DFT results

formula	symmetry	system	experimental value	theory	remark	result
NaCl-type caesium hydride	-	-	volume 32.40 Å³/atom (diffraction)	DFT-PBEsol	-	volume 30.5 Å³ per atom
Fe7Co	Pmmm	-	-	DFT-PBEsol	-	longitudinal speed of sound in a polycrystal 6.382 km/s; transverse speed of sound in a polycrystal 3.460 km/s; elastic Debye temperature 518.0 K
Ba2SrY3Ag3Sn3	Imm2	-1% (100) biaxial strain	-	SevenNet-l3i5 (machine-learned potential)	-	volume 29.6 Å³ per atom
Ca3Co2O6	R-3c	-	Ca3Co2O6 (R-3c): band gap 1.55 eV (film, 100 nm, optical absorption)	DFT-HSE06	-	calculated band gap 2.16 eV
CdHfO3 (cadmium hafnate)	R-3	lattice parameters set to ZnHfO3 values	-	DFT-PBEsol	doubtful	hole mass (harmonic mean over directions) 1.279 m_e
Ag	Fm-3m	+1.5% biaxial strain in the (111) plane	unstrained Ag (Fm-3m): volume 17.05 Å³/atom (293 K, diffraction)	MACE-MPA-0 (machine-learned potential)	-	volume 18.3 Å³ per atom
BaMgTe2	P4/mmm	-	-	DFT-r2SCAN	-	elastic constant C33 79.21 GPa; elastic constant C44 13.54 GPa; Poisson's ratio (Hill average) 0.264; longitudinal speed of sound in a polycrystal 3.629 km/s; transverse speed of sound in a polycrystal 2.056 km/s; elastic Debye temperature 204.8 K
Bi2InO4F	C2/m	+1.6% (001) biaxial strain	-	DFT-r2SCAN	-	median energy of the optical transitions 6.703 eV; energy relative to the unstrained cell 3.528 meV/atom; mean in-plane stress, positive in tension 2.775 GPa
U2NiZnSn2	P-6m2	+3% (0001) biaxial strain	-	PBEsol+SOC	-	density of states within about 0.2 eV of the Fermi level 1.510 states/eV per atom; largest spin moment on one atom 2.212 μB; largest orbital moment on one atom, in size 1.042 μB
InGa2	I4/mmm	-	-	DFT-PBEsol	doubtful: the k-mesh, or the interpolation on it, may be too coarse	volume 20.5 Å³ per atom
CrS (chromium monosulfide)	P6_3/mmc	-	a = 3.455, c = 5.766 Å (NiAs type), density 4.85 g/cm³ (hexagonal)	DFT-PBEsol	-	lattice constant a 3.295 Å; lattice constant c 5.659 Å; density 5.246 g/cm³; mean distance to the nearest neighbour 2.371 Å; shortest distance from Cr to its first shell of neighbours 2.371 Å; longest distance from Cr to its first shell of neighbours 2.371 Å
Pb7S3SeTe3	R3m	-	-	DFT-HSE06	-	calculated band gap 0.70 eV
Fe2CoGe	F-43m	-2% (110) biaxial strain	unstrained Fe2CoGe (F-43m): saturation moment per atom 1.25 μB (polycrystal, 5 K, SQUID magnetometry at 5 T)	DFT-r2SCAN	-	net moment 1.43 μB per atom
Ag2SnGeSi2P6	P1	ordered, space group P1, 57% unlike pairs	-	DFT-PBEsol	-	energy of formation -0.05 eV per atom
Ga4SnSb2Te	Fmm2	Fmm2 ordered phase	-	PET-MAD-S 1.6 (machine-learned potential)	-	volume 29.6 Å³ per atom
M-Nb2O5	I4/mmm	-	Nb2O5 (amorphous): band gap 3.4 eV	r2SCAN0	-	calculated band gap 3.85 eV